osmium pentachloride in C2/m
functional: DFT (r2SCAN)
volume: 27 Å³/atom

Lu5AgSe8 in C2/m
functional: r2SCAN+rVV10
volume: 25 Å³/atom

Ra3AsI3 in Cc
functional: r2SCAN+rVV10
volume: 42 Å³/atom

rock-salt lutetium monotelluride in Fm-3m
functional: DFT (r2SCAN)
volume: 27 Å³/atom
measured: volume = 26.48 Å³/atom (diffraction)

CoPO4·H2O in C2/c
functional: r2SCAN+U
volume: 10 Å³/atom

CuF₄Rb₂ in Cmce
functional: DFT-PBE
volume: 18 Å³/atom

BrN₂SnTh₂ in P4/nmm, spin-paired calculation
functional: DFT (r2SCAN)
volume: 23 Å³/atom

KI in P63/mmc
functional: DFT (r2SCAN)
volume: 56 Å³/atom
measured: KI (Fm-3m): volume = 44.09 Å³/atom (diffraction)